First-principles data

CuAu-ordered AlGaAs$_{2}$, +1% uniaxial deformation along [100] by GW (G₀W₀@PBE) -> calculated minimum direct energy gap 1.911 eV
tetragonal thallium monoselenide (I4/mcm, #140) by LDA -> elastic modulus C$_{44}$ 16.55 GPa, isotropic Poisson ratio (VRH) 0.288, aggregate compressional wave velocity V$_{P}$ 2.539 km s⁻¹, S-wave velocity of the polycrystalline material 1.386 km s⁻¹, elastic Debye temperature θ$_{D}$ 154.8 K; vs measured: Debye temperature 180 K (tetragonal)
WSSe (P3m1, #156) by LDA (remark: doubtful: it includes the strain energy of another functional's geometry) -> energy difference ΔE with respect to the P63mc ordered configuration 4.804 meV/atom
B2 iron monoaluminide, +2.4% (001) biaxial strain by r2SCAN -> average DOS within approximately ±0.2 eV of the Fermi level 1.127 states/eV per atom, Fermi-surface average of v$_{F}$ 3.233 10⁵ m/s, spin polarization near the Fermi level -58.15 %, largest local spin magnetic moment μ$_{spin}$ 1.936 μ_B; vs measured: unstrained FeAl (Pm-3m): ordered moment 0 μB (for Fe)